When tetragonal Ba4O12TiZr3 (P4/mmm) (pressurized to 6 GPa) is calculated with rigid-ion Morse (force field), the atomic volume is 13.9 A^3/atom.
We ran SevenNet-0+D3(BJ) (machine-learned potential) on K2S3 (Cmc21) (+1.6% uniaxial strain along [100]) and found that its atomic volume is 25.8 A^3/atom. When unstrained K2S3 (Cmc21) is measured, the volume is 27.08 Å³/atom (diffraction).
We ran r2SCAN+D3(BJ) on triclinic C6H5FN2 (P-1) and found that its lattice parameter a is 5.957 angstrom, its unit-cell edge length b is 6.962 angstrom, its unit-cell edge length c is 7.781 angstrom, its mass density is 1.471 g/cc, its average nearest-neighbour interatomic distance is 1.124 angstrom and its shortest N–X distance (X in the first shell) is 1.154 angstrom.
We ran PBEsol on B2 MnRh (parallel spin alignment) and found that its electronic density of states near the Fermi level (within about 0.4 eV) is 0.772 states/eV per atom, its spin polarization near the Fermi level is 70.68 % and its maximum local spin moment is 3.354 μ_B. In experiments on MnRh (tetragonal CuAu (L1_0) type, P4/mmm), the ordered moment is 2.3 μB (for Mn, 77 K, neutron diffraction).
We ran MS-B86bl on TaRuCu4 (F-43m) and found that its formation enthalpy is -0.02 eV atom⁻¹.
When B8N3As4Sb (P3m1) is calculated with MACE-MPA-0 (machine-learned potential), the atomic volume is 11.7 A^3/atom.
When orthorhombic AsHf6P3Sc2 (Amm2) is calculated with PET-OMAD-S (machine-learned potential), the atomic volume is 18.0 A^3/atom.
When monoclinic NbS3SeSn2Te2 (Cm) is calculated with rev-vdW-DF2 (remark: doubtful), the electronic density of states near the Fermi level (within about 0.2 eV) is 0.376 states/eV per atom.